First-principles data

PET-MAD-S 1.6 (machine-learned potential) predicts that TaGeSi [P3212] has an E_form of -0.31 eV atom⁻¹.
GGA-PBE predicts that Al2InCaAs [P3m1] has an E_form of -0.25 eV atom⁻¹.
GGA-PBE predicts that BaCP2 [R-3m] (remark: doubtful: it includes the strain energy of another functional's geometry) has an E_form of -0.19 eV atom⁻¹.
DFT-LDA gives an isolated sheet of GaTlSeTe [P3m1] (1 layer) (remark: doubtful: it includes the strain energy of another functional's geometry) an E_form of -0.16 eV atom⁻¹.
GGA-PBE predicts that Sn3SiC4 [P-43m] has an E_form of 0.56 eV atom⁻¹.
GGA-PBEsol predicts that rock-salt ZrN [Fm-3m] has an E_form of -1.93 eV atom⁻¹. Experiment gives it a formation enthalpy of -372 kJ/mol (298 K).
r2SCAN+D3(BJ) gives an isolated sheet of TiHfS4 [P2/m] (1 layer) an E_form of -1.64 eV atom⁻¹.
GGA-PBEsol predicts that L11 NiCu [R-3m] has an E_form of 0.01 eV atom⁻¹.